First-principles data

Bi2AsS2 in No. 12 was studied in hybrid DFT (HSE06), where its calculated bandgap energy equals 0.63 eV.
huebnerite manganese tungstate was studied in r2SCAN+rVV10, where its bulk modulus equals 145 GPa. Measurements on it find a bulk modulus of 131 GPa (single crystal, high-pressure single-crystal diffraction of Macavei and Schulz).
CdCu2GeSe2S2 in No. 5 was studied in DFT (r2SCAN), where its formation energy equals -0.47 eV atom⁻¹.
a (10-14)-oriented GaCu2Sr surface in No. 166 was studied in r2SCAN+rVV10, where its specific surface energy equals 1.07 J m-2.
Within DFT (r2SCAN), a (2 1 0)-oriented Nb6TaSb surface in No. 200 is found to have a specific surface energy of 2.37 J m-2.
a (0 2 1)-oriented Al4NiMg surface in No. 63 (spin-restricted) was studied in DFT (r2SCAN), where its specific surface energy equals 1.30 J m-2.
BeCd3Se4 in No. 121 was studied in DFT (r2SCAN), where its atomic volume equals 25.3 Å^3/atom.
Cr on B's site in B4C in Cm was studied in the study of a defect (r2SCAN, against HSE06's band edges), where its ΔHf of the defect at EF = E_VBM + Eg/2 in its most favorable growth limit equals 2.98 eV.
N in an interstitial position in Cd4MgSe5 in No. 82 was studied in r2SCAN+rVV10, against HSE06's band edges, where its donor depth below Ec equals 1.71 eV, its defect acceptor level above the valence band edge equals 1.77 eV and its deepest defect transition level, from the nearer of the VBM and CBM equals 0.23 eV.
N in an interstitial position in SnCdAg2Te3S in No. 8 was studied in the study of a defect (r2SCAN+rVV10, against HSE06's band edges), where its ΔHf of the defect at EF = E_VBM + Eg/2 in its most favorable growth limit equals 3.59 eV and its formation energy of the interstitial with the Fermi level at midgap, referenced to the pure element equals 2.56 eV.
Sn4In2NiSc2 in No. 65 was studied in r2SCAN+rVV10, where its mass density equals 7.20 g/cm³, its decomposition energy (negative if stable) equals 13 meV atom⁻¹, its cohesive energy Ec equals 4.02 eV atom⁻¹ and its DOS at EF equals 0.43 per eV per atom.
Within DFT (r2SCAN), the (01-1) surface of Na7Sr8Mn8PdH48 in P1 (remark: may be polar) is found to have a specific surface energy of 0.39 J m-2.
Al2SrSb2O7 in No. 155 was studied in DFT (r2SCAN), where its ε∞ (r2SCAN) equals 3.30.
Within DFT (r2SCAN), NiPrSb2 in No. 129 is found to have a formation energy of -0.81 eV atom⁻¹.
Within DFT (r2SCAN), MoMn2B4 in Immm is found to have a bulk modulus of 261 GPa.
Within DFT (r2SCAN), a (0 0 1)-oriented CeScSi-type TiGdGe surface is found to have a r²SCAN ΔE_ads(H) of -0.37 eV, a r²SCAN ΔE_ads(S) of -2.73 eV and a difference in adsorption energies (H minus S) at the r²SCAN level of 2.36 eV.